According to HSEsol, BaSm2Ti4O12 (Pm) has a cell volume per atom of 11.8 Å³/atom. At the PBEsol level, yttrium tetraboride (YB4) (P4/mbm) shows a cell volume per atom of 9.9 Å³/atom. In the lab, YB4 (P4/mbm) shows a volume of 10.16 Å³/atom (diffraction). At the AM05 level, AlB2-type tantalum diboride (P6/mmm) shows a cell volume per atom of 9.0 Å³/atom. Experiment gives it a volume of 8.81 Å³/atom (diffraction). According to AM05, higher manganese silicide Mn15Si26 has a cell volume per atom of 11.6 Å³/atom. Measurements on it find a volume of 12.18 Å³/atom (diffraction). At the RPBE level, LiBaB9O15 (R-3c) shows a cell volume per atom of 12.4 Å³/atom. In experiments on it, the volume is 11.37 Å³/atom (293 K, diffraction). At the PBE+U level, erbium orthoferrite (ErFeO3) (Pnma) shows a cell volume per atom of 11.4 Å³/atom. In the lab, it shows a volume of 11.15 Å³/atom (diffraction). According to SCAN, C15 CaAl2 (Fd-3m) has a cell volume per atom of 21.1 Å³/atom. Experimentally, it has a volume of 21.49 Å³/atom (diffraction). According to r²SCANh, CeMoO4Cl (Pc) has a cell volume per atom of 15.7 Å³/atom. In experiments on it, the volume is 15.71 Å³/atom (297 K, diffraction). According to optB88-vdW, spinel CdCr2S4 (Fd-3m) has a cell volume per atom of 19.5 Å³/atom. As measured, it has a volume of 19.05 Å³/atom (diffraction). According to revPBE+D3, rock-salt SnTe (Fm-3m) has a cell volume per atom of 30.8 Å³/atom. Measurements on it find a volume of 31.11 Å³/atom (diffraction). According to vdW-DF3-opt2, α-Sr3(PO4)2 (R-3m) has a cell volume per atom of 12.7 Å³/atom. As measured, it has a volume of 12.76 Å³/atom (300 K, diffraction). At the HSE06 level, thallous chloride (TlCl) (Pm-3m) shows a cell volume per atom of 29.2 Å³/atom. Measurements on TlCl (Pm-3m) find a volume of 29.68 Å³/atom (diffraction).